Simulation summary

Calculations on CdTe in P63mc, hexagonal with PBEsol yield a volume of 33.9 Å³/atom. Experimentally, CdTe (F-43m) has a volume of 34.01 Å³/atom (diffraction).
With r²SCAN, we obtain for Ga3NAs2 in I-4m2, tetragonal a calculated band gap of 0.00 eV.
With PET-OMat-S (machine-learned potential), we obtain for ordered Mg0.25Hg0.25Zn0.5S in P3m1, trigonal (remark: without LO-TO splitting) a highest zone-center phonon frequency of 364 cm-1.
Calculations on PtRu2Ni in P-6m2 with PET-OMat-S (machine-learned potential) (remark: without LO-TO splitting) yield a highest zone-center phonon frequency of 254 cm-1.
With r²SCAN+SOC, we obtain for Ag a density of states within about 0.2 eV of the Fermi level of 0.259 states/eV per atom and a mean Fermi velocity of 14.69 10⁵ m/s.
Calculations on Li3As in Pm-3m, cubic with PET-OMAD-S (machine-learned potential) yield a shear modulus (Hill average) of 12.11 GPa, a Young's modulus (Hill average) of 33.17 GPa, an elastic constant C11 of 53.52 GPa, an elastic constant C12 of 37.02 GPa, an elastic constant C44 of 15.65 GPa and a Poisson's ratio (Hill average) of 0.370.
With PET-MAD-S 1.6+D3(BJ) (machine-learned potential), we obtain for ZnSiN2 in R3m, rhombohedral a bulk modulus of 192 GPa.
With PBEsol, we obtain for beta-brass (CuZn) a volume of 12.4 Å³/atom. Measurements on it find a volume of 12.77 Å³/atom (diffraction).
With HSE06@PBE, we obtain for tetragonal BiOI in P4/nmm (-0.8% biaxial strain in the (001) plane) a calculated band gap of 2.43 eV. Experiment gives unstrained BiOI (P4/nmm) a band gap of 1.77 eV.
With PBEsol, we obtain for β-MgCl2 in P-3m1, trigonal (+1.5% biaxial strain in (0001), no Poisson relaxation) a mean electron effective mass of 0.37 m_e.
With PBE, we obtain for LiMoN2 in R3m (+2% biaxial strain in the (10-10) plane, other dimensions held) a density of states within about 0.2 eV of the Fermi level of 0.649 states/eV per atom, a mean Fermi velocity of 2.851 10⁵ m/s, an energy relative to the unstrained cell of 8.003 meV/atom and a mean in-plane stress, positive in tension of 6.532 GPa.
Calculations on Nb7Mo in Pm-3, cubic with PET-MAD-S 1.6 (machine-learned potential) (remark: without LO-TO splitting) yield a highest zone-center phonon frequency of 237 cm-1.